DFT results

According to r2SCAN, titanite-type CaGe2O5 [C2/c, monoclinic] (-2% uniaxial strain along [010]) has a V/N of 11 A^3/atom. As measured, unstrained CaGe2O5 (P1) has a volume of 11.28 Å³/atom (diffraction). At the SevenNet-l3i5 (machine-learned potential) level, hexagonal Mo3Ta4 [P6/mmm, hexagonal] shows a V/N of 18 A^3/atom. According to PET-OMAD-S (machine-learned potential), tetragonal MgRh2W [P4/mmm, tetragonal] (+4.5% biaxial strain in the (100) plane) has a V/N of 16 A^3/atom. At the r2SCAN level, cubic Cs2H6InNa [Fm-3m, cubic] shows a V/N of 17 A^3/atom. At the MACE-MPA-0 (machine-learned potential) level, cubic AlIn3N4 [P-43m, cubic] shows a V/N of 15 A^3/atom. At the HSE06 level, C15b Cu4MgSn shows a V/N of 15 A^3/atom. According to WC, SrGaAlTe4 [P4/nbm] has a V/N of 32 A^3/atom. At the HSE06 level, Cd5SSeTe3 [R3m] shows a V/N of 32 A^3/atom. At the MACE-MPA-0 (machine-learned potential) level, Cs2SrSe2O8 [R-3m] shows a V/N of 19 A^3/atom. At the Stillinger-Weber (force field) level, tetragonal Cd2HgTe3 [P-4m2, tetragonal] shows a V/N of 34 A^3/atom. At the vdW-DF2 level, tetragonal LiNaO4SiSr [I-4, tetragonal] (-2% biaxial strain in the (001) plane) shows a V/N of 13 A^3/atom. At the LDA level, B3 beryllium selenide shows a V/N of 16 A^3/atom. At the PBEsol level, monoclinic SiO2 (silicon(IV) oxide) [C2, monoclinic] shows a V/N of 15 A^3/atom. In experiments on SiO2 (P3221), the volume is 12.54 Å³/atom (diffraction). At the r2SCAN level, cubic NbO (niobium(II) oxide) [Pm-3m, cubic] (-0.5% uniaxial strain along [111]) shows a V/N of 12 A^3/atom. Measurements on unstrained NbO (Pm-3m) find a volume of 12.44 Å³/atom (diffraction). At the r2SCAN level, PbZn3Hg2S5Se [Cm] shows a V/N of 24 A^3/atom. According to WC, tetragonal Al2CaTe4 [P4/nbm, tetragonal] (-0.5% biaxial strain in the (001) plane) has a V/N of 30 A^3/atom. According to optPBE-vdW, CdI2-type nickel(IV) oxide has a V/N of 10 A^3/atom. At the MACE-MPA-0 (machine-learned potential) level, orthorhombic BiIn2O8Sb [Immm, orthorhombic] shows a V/N of 13 A^3/atom. According to rev-vdW-DF2, Zr2ZnIn [P4/mmm] has a V/N of 20 A^3/atom. According to BEEF-vdW, cubic HgO2 (mercuric peroxide) [Pa-3, cubic] has a V/N of 15 A^3/atom. In experiments on HgO2 (Pbca), the volume is 14.62 Å³/atom (diffraction). According to PBEsol, tetragonal AgAu3Sc2 [P4mm, tetragonal] has a V/N of 18 A^3/atom. According to AM05, TiV2SiC4 [Pmm2] has a V/N of 11 A^3/atom. According to PBEsol, Mn2FeSn [F-43m] (remark: doubtful) has a V/N of 13 A^3/atom. According to r²SCAN+SOC, Y2ScInN4 [Pmmm] has a V/N of 13 A^3/atom. According to PET-OMat-S (machine-learned potential), orthorhombic GePtSi [Pmn21, orthorhombic] has a V/N of 17 A^3/atom. At the r2SCAN level, monoclinic CdCu2SeSnTe3 [Cm, monoclinic] shows a V/N of 29 A^3/atom. According to r²SCAN+SOC, triclinic K2SSb2SeTe2 [P1, triclinic] has a V/N of 37 A^3/atom. According to r2SCAN, alpha-quartz germanium oxide [P3121, trigonal] (+3% biaxial strain in the (0001) plane) has a V/N of 14 A^3/atom. Experimentally, unstrained GeO2 (P3221) has a volume of 13.53 Å³/atom (diffraction). At the vdW-DF level, rhombohedral InSbSe3 [R3c, rhombohedral] shows a V/N of 31 A^3/atom. According to rev-vdW-DF2, tetragonal AgAl7Ca2 [P-4m2, tetragonal] has a V/N of 21 A^3/atom. According to r2SCAN, trigonal NaSTl [P3m1, trigonal] has a V/N of 27 A^3/atom. According to PET-OMAD-S (machine-learned potential), Rb2KNaPt2C4 [Cm] has a V/N of 24 A^3/atom.